{"formula": "Ni2PtCoSi4", "sg": "Pm", "xc": "r2SCAN meta-GGA", "lattice constant a [Å]": 5.180, "lattice constant b [Å]": 3.368, "lattice constant c [Å]": 5.785, "density [g/cm³]": 7.960, "mean distance to the nearest neighbour [Å]": 2.294, "β of the conventional cell [°]": 90.12}
{"formula": "NbTiN2", "sg": "P-6m2", "case": "+3% uniaxial strain parallel to [0001]", "xc": "GGA-PBEsol", "lattice constant a [Å]": 2.920, "lattice constant c [Å]": 5.455, "density [g/cm³]": 6.958, "mean distance to the nearest neighbour [Å]": 2.161, "shortest distance from Nb to its first shell of neighbours [Å]": 2.183, "longest distance from Nb to its first shell of neighbours [Å]": 2.183}
{"formula": "Sn2Si6C7Ge", "sg": "P3m1", "case": "(0001) in-plane biaxial strain of +1.6%", "xc": "GGA-PBE", "lattice constant a [Å]": 3.339, "lattice constant c [Å]": 22.11, "density [g/cm³]": 4.376, "mean distance to the nearest neighbour [Å]": 1.978, "shortest distance from Ge to its first shell of neighbours [Å]": 2.292, "longest distance from Ge to its first shell of neighbours [Å]": 2.409}
{"formula": "GaIn3As4", "sg": "Cm", "xc": "GGA-PBEsol", "lattice constant a [Å]": 14.03, "lattice constant b [Å]": 4.226, "lattice constant c [Å]": 7.333, "density [g/cm³]": 5.538, "mean distance to the nearest neighbour [Å]": 2.543, "β of the conventional cell [°]": 99.96}
{"formula": "PtTaS4", "sg": "P2/m", "xc": "PBE+D3(BJ)", "lattice constant a [Å]": 5.487, "lattice constant b [Å]": 3.498, "lattice constant c [Å]": 5.979, "density [g/cm³]": 7.297, "mean distance to the nearest neighbour [Å]": 2.427, "β of the conventional cell [°]": 90.48}
{"formula": "AuCuSn2", "sg": "Pmma", "case": "+1.5% uniaxial strain along [010]", "xc": "GGA-PBE", "lattice constant a [Å]": 5.443, "lattice constant b [Å]": 4.286, "lattice constant c [Å]": 7.464, "density [g/cm³]": 9.497, "mean distance to the nearest neighbour [Å]": 2.724, "shortest distance from Au to its first shell of neighbours [Å]": 2.721}
{"formula": "V2Cu6O7", "sg": "P21/c", "xc": "PBE+U", "lattice constant a [Å]": 7.227, "lattice constant b [Å]": 5.299, "lattice constant c [Å]": 10.82, "β of the conventional cell [°]": 114.7}
{"formula": "AuLi2Ge", "sg": "F-43m", "xc": "GGA-PBEsol", "lattice constant a [Å]": 6.145, "density [g/cm³]": 8.114, "mean distance to the nearest neighbour [Å]": 2.661, "expt.": "a = 6.17 Å (diffraction)"}
{"formula": "Al2CuCo2", "sg": "I4/mmm", "xc": "GGA-PBEsol", "lattice constant a [Å]": 2.817, "lattice constant c [Å]": 14.92, "density [g/cm³]": 6.605, "mean distance to the nearest neighbour [Å]": 2.462}
{"formula": "GeSi11", "sg": "Pmm2", "xc": "GGA-PBEsol", "lattice constant a [Å]": 3.862, "lattice constant b [Å]": 11.59, "lattice constant c [Å]": 5.451, "density [g/cm³]": 2.596, "mean distance to the nearest neighbour [Å]": 2.358, "shortest distance from Ge to its first shell of neighbours [Å]": 2.390}
{"formula": "hcp Ag", "case": "(0001) in-plane biaxial strain of -0.75%", "xc": "GGA-PBE", "lattice constant a [Å]": 2.911, "lattice constant c [Å]": 4.835, "density [g/cm³]": 10.09, "mean distance to the nearest neighbour [Å]": 2.911, "shortest distance from Ag to its first shell of neighbours [Å]": 2.911, "longest distance from Ag to its first shell of neighbours [Å]": 2.944, "expt.": "unstrained Ag (P63/mmc): a = 2.93, c = 4.79 Å (diffraction); unstrained Ag (phase not stated): density 10.5 g/cm³ (293 K, cubic)"}
{"formula": "ZnW6SiSe6", "sg": "P-6", "xc": "GGA-PBE", "lattice constant a [Å]": 8.285, "lattice constant c [Å]": 4.596, "density [g/cm³]": 10.15, "mean distance to the nearest neighbour [Å]": 2.672, "shortest distance from W to its first shell of neighbours [Å]": 2.602, "longest distance from W to its first shell of neighbours [Å]": 2.785}
{"formula": "Y4HfZrO10", "sg": "Amm2", "case": "+0.75% biaxial strain in the (100) plane", "xc": "GGA-PBE", "lattice constant a [Å]": 10.86, "lattice constant b [Å]": 4.148, "lattice constant c [Å]": 11.31, "density [g/cm³]": 5.120, "mean distance to the nearest neighbour [Å]": 2.135, "shortest distance from Y to its first shell of neighbours [Å]": 2.206}
{"formula": "CaMnBi2", "sg": "I-4m2", "xc": "GGA-PBEsol", "lattice constant a [Å]": 4.447, "lattice constant c [Å]": 21.09, "density [g/cm³]": 8.168, "mean distance to the nearest neighbour [Å]": 3.003, "shortest distance from Bi to its first shell of neighbours [Å]": 2.776, "longest distance from Bi to its first shell of neighbours [Å]": 3.392}
{"formula": "Cu2SSe", "sg": "P-6m2", "xc": "GGA-PBE", "lattice constant a [Å]": 3.715, "lattice constant c [Å]": 5.407, "density [g/cm³]": 6.118, "mean distance to the nearest neighbour [Å]": 2.520}
{"formula": "Mn3P4O6F6", "sg": "I-43m", "xc": "PBE+U", "lattice constant a [Å]": 8.333}
{"formula": "SnCs2GeI6", "sg": "P4/m", "case": "-2% uniaxial strain parallel to [001]", "xc": "GGA-PBE", "lattice constant a [Å]": 8.644, "lattice constant c [Å]": 6.121, "density [g/cm³]": 4.424, "mean distance to the nearest neighbour [Å]": 3.230, "shortest distance from Ge to its first shell of neighbours [Å]": 3.006, "longest distance from Ge to its first shell of neighbours [Å]": 3.061}
{"formula": "NbTi3Si4", "sg": "Pmmm", "case": "+2.4% biaxial strain in the (001) plane", "xc": "GGA-PBEsol", "lattice constant a [Å]": 3.634, "lattice constant b [Å]": 4.417, "lattice constant c [Å]": 7.387, "density [g/cm³]": 4.885, "mean distance to the nearest neighbour [Å]": 2.583, "shortest distance from Si to its first shell of neighbours [Å]": 2.564}
{"formula": "NiTl2LiF6", "sg": "Fm-3m", "xc": "PBE+U", "lattice constant a [Å]": 8.106}
{"formula": "HfWN2", "sg": "P-6m2", "xc": "r2SCAN meta-GGA", "lattice constant a [Å]": 2.945, "lattice constant c [Å]": 5.766, "density [g/cm³]": 14.97, "mean distance to the nearest neighbour [Å]": 2.186, "shortest distance from N to its first shell of neighbours [Å]": 2.140, "longest distance from N to its first shell of neighbours [Å]": 2.601}
{"formula": "MgSiO3", "sg": "Cm", "case": "-0.75% biaxial strain in the (100) plane", "xc": "GGA-PBEsol", "lattice constant a [Å]": 12.42, "lattice constant b [Å]": 2.791, "lattice constant c [Å]": 5.942, "density [g/cm³]": 3.337, "mean distance to the nearest neighbour [Å]": 1.741, "shortest distance from Mg to its first shell of neighbours [Å]": 1.823, "expt.": "unstrained MgSiO3 (pyroxene): density 3.21 g/cm³ (298 K, magnesium end-member)"}
{"formula": "Mo3WS4Se4", "sg": "P3m1", "xc": "PBE+D3(BJ)", "lattice constant a [Å]": 3.212, "lattice constant c [Å]": 24.81, "density [g/cm³]": 6.859, "mean distance to the nearest neighbour [Å]": 2.456, "shortest distance from S to its first shell of neighbours [Å]": 2.404, "longest distance from S to its first shell of neighbours [Å]": 2.415}
{"formula": "CoIrGeSi", "sg": "P21", "case": "+0.75% uniaxial strain parallel to [100]", "xc": "GGA-PBE", "lattice constant a [Å]": 4.673, "lattice constant b [Å]": 4.768, "lattice constant c [Å]": 4.780, "density [g/cm³]": 10.97, "mean distance to the nearest neighbour [Å]": 2.343, "shortest distance from Ge to its first shell of neighbours [Å]": 2.369}
{"formula": "Al3In2P3As2", "sg": "R3m", "case": "(0001) in-plane biaxial strain of +2.4%", "xc": "GGA-PBEsol", "lattice constant a [Å]": 4.142, "lattice constant c [Å]": 48.78, "density [g/cm³]": 3.804, "mean distance to the nearest neighbour [Å]": 2.428, "shortest distance from As to its first shell of neighbours [Å]": 2.506, "longest distance from As to its first shell of neighbours [Å]": 2.636}
{"formula": "LaYTa2O8", "sg": "P2", "case": "+1% uniaxial strain along [010]", "xc": "GGA-PBE", "lattice constant a [Å]": 5.231, "lattice constant b [Å]": 5.727, "lattice constant c [Å]": 5.413, "density [g/cm³]": 7.396, "mean distance to the nearest neighbour [Å]": 2.005, "shortest distance from La to its first shell of neighbours [Å]": 2.397}
{"formula": "GeSb2Se4", "sg": "I-4m2", "xc": "DFT-LDA", "lattice constant a [Å]": 5.607, "lattice constant c [Å]": 11.05, "density [g/cm³]": 6.042, "mean distance to the nearest neighbour [Å]": 2.767, "shortest distance from Se to its first shell of neighbours [Å]": 2.718, "longest distance from Se to its first shell of neighbours [Å]": 2.822}
{"formula": "Ni4Zn2Ga7", "sg": "C2/m", "xc": "GGA-PBE", "lattice constant a [Å]": 13.28, "lattice constant b [Å]": 4.004, "lattice constant c [Å]": 8.407, "β of the conventional cell [°]": 113.4}
{"formula": "LaYGa2S6", "sg": "P4/mmm", "xc": "GGA-PBEsol", "lattice constant a [Å]": 4.676, "lattice constant c [Å]": 9.332, "density [g/cm³]": 4.553, "mean distance to the nearest neighbour [Å]": 2.519}
{"formula": "IrRu2TaO8", "sg": "Imm2", "case": "10 GPa", "xc": "r2SCAN meta-GGA", "lattice constant a [Å]": 6.361, "lattice constant b [Å]": 6.477, "lattice constant c [Å]": 6.127, "density [g/cm³]": 9.253, "mean distance to the nearest neighbour [Å]": 1.945}
{"formula": "PdNiSi2", "sg": "P21", "xc": "GGA-PBEsol", "lattice constant a [Å]": 4.477, "lattice constant b [Å]": 4.860, "lattice constant c [Å]": 4.642, "density [g/cm³]": 7.281, "mean distance to the nearest neighbour [Å]": 2.399, "β of the conventional cell [°]": 92.44}
{"formula": "AlInScN3", "sg": "P3m1", "xc": "GGA-PBE", "lattice constant a [Å]": 3.151, "lattice constant c [Å]": 7.690, "density [g/cm³]": 5.747, "mean distance to the nearest neighbour [Å]": 2.190}
{"formula": "Zn3GeO4", "sg": "Cm", "case": "2 GPa", "xc": "GGA-PBEsol", "remark": "doubtful", "lattice constant a [Å]": 5.528, "mean distance to the nearest neighbour [Å]": 1.930, "shortest distance from O to its first shell of neighbours [Å]": 1.877, "longest distance from O to its first shell of neighbours [Å]": 2.147}